First-principles data

Task: estimate the r²SCAN result for the Mössbauer signal from 155Gd nuclei in Al₁₀Ru₂Gd (Cmcm, no. 63).
Answer: isomer shift against a source in SmPd3 (Gd) 0.53 mm/s, quadrupole coupling (Gd) -0.91 mm/s, field gradient Vzz (Gd) -2.06 ×10²¹ V/m² and field gradient's asymmetry (Gd) 0.87

Q: What does r²SCAN+U give for TaVMoO6 (P-31c)?
A: The density is 7.06 g/cm³.

Experiment gives AlPO4 (C2) a volume of 15.72 Å³/atom (diffraction).
Task: estimate the r²SCAN result for AlPO4 (C2).
Answer: volume 16.2 Å³ per atom

Q: What does r²SCAN+rVV10 shifted to the HSE06 gap give for C18H20CuN2O4 (P-1)?
A: The onset of direct absorption at 1 per μm is 4.15 eV, the computed onset above band gap is 1.02 eV, the onset of direct absorption at 10 per μm is 4.23 eV, the direct absorption at 589 nm is 0.00 per μm and the efficiency of an ideal solar cell 0.5 μm thick by direct absorption is 0.3 %.

Task: estimate the r²SCAN result for In₄Au₆Sr (P6̄, no. 174).
Answer: unscreened plasma energy of free electrons 5.07 eV, least unscreened plasma energy over polarisations 4.73 eV, lowest plasmon 10.42 eV, plasmonic quality −ε1/ε2 at 633 nm 1.1, sunlight absorbed by an opaque piece 25 % and daylight through a 10 nm film 30 %

Task: estimate the r²SCAN+U result for AlFeNa₂Si₄O₁₂ (C2, no. 5).
Answer: electron density of states mass 38 m_e, effective density of conduction states at 300 K 6e+21 per cm³, distance to the next conduction band of its spin 0.02 eV, hole mass 5.2 m_e, hole density of states mass 8.5 m_e and effective density of valence states at 300 K 6.3e+20 per cm³

Q: What does r²SCAN+rVV10 give for Pb₃Fr₂I₈ (C2/m, no. 12)?
A: The mean Bader basin volume (Fr) is 45.6 Å³, the mean Bader basin volume (Pb) is 27.1 Å³ and the mean Bader basin volume (I) is 54.9 Å³.

Task: estimate the r²SCAN shifted to the HSE06 gap result for ZnPr₂BaS₅ (I4/mcm, no. 140).
Answer: refractive index at long wavelengths 2.49, electronic permittivity 6.20, refractive index at 589 nm 2.64, birefringence at long wavelengths 0.028, birefringence at 589 nm 0.041 and onset of direct absorption at 1 per μm 3.12 eV

Task: estimate the r²SCAN result for La₄Ge₂As (I4̄2d, no. 122).
Answer: nearest neighbours (La–As) 3.06 Å and nearest neighbours (La–Ge) 3.06 Å

Q: What does r²SCAN give for Sn₂Ti₅As₂ (Cmce, no. 64)?
A: The interband ε2 (3 eV) is 14 and the interband ε2 (5 eV) is 11.

Task: estimate the r²SCAN result for Sr4ZnIr3O12 (P-1).
Answer: mean Bader charge (Sr) 1.64 e, mean Bader charge (Zn) 1.44 e, mean Bader charge (Ir) 1.91 e and mean Bader charge (O) -1.14 e

Task: estimate the r²SCAN result for InAgMg (P6̄2m, no. 189).
Answer: colour CIELAB (L*) 91, colour CIELAB (a*) -2, colour CIELAB (b*) -2 and colour CIELAB (C*) 3

Task: estimate the HSE result for TlLiNa₂Br₄ (Cmcm, no. 63).
Answer: computed band gap 4.95 eV

Q: What does r²SCAN give for AuCo₂Ti₂ (P4/mbm, no. 127)?
A: The field gradient Vzz (Ti) is 3.04 ×10²¹ V/m², the field gradient's asymmetry (Ti) is 0.15, the quadrupole coupling size (Ti) is 18.2 MHz, the highest NQR line (Ti) is 3.89 MHz, the field gradient Vzz (Co) is 5.29 ×10²¹ V/m² and the field gradient's asymmetry (Co) is 0.02.

Q: What does r²SCAN give for Pd5Cu2Al (Pbam)?
A: The mean Bader charge (Pd) is -0.50 e, the mean Bader charge (Cu) is 0.26 e and the mean Bader charge (Al) is 1.99 e.

Task: estimate the r²SCAN+rVV10 result for SnS2 (I-42d).
Answer: mean electron effective mass 0.34 electron masses